[revPBE] orthorhombic CoB (Pnma, no. 62): V/N = 7.8 A^3/atom; vs experimental value: volume 7.86 Å³/atom (diffraction)
[GGA-PBEsol] monoclinic Cs2ZnGe3S8 (P2_1/c, no. 14): V/N = 27.8 A^3/atom; vs experimental value: volume 27.55 Å³/atom (293 K, diffraction)
[revPBE+D3] strontianite (SrCO3) (Pnma): V/N = 13.2 A^3/atom; vs experimental value: volume 12.76 Å³/atom (diffraction)
[r2SCAN, at 300 K with vibrations] rock-salt LiBr (Fm-3m, no. 225): V/N = 21.7 A^3/atom; vs experimental value: volume 20.81 Å³/atom (diffraction)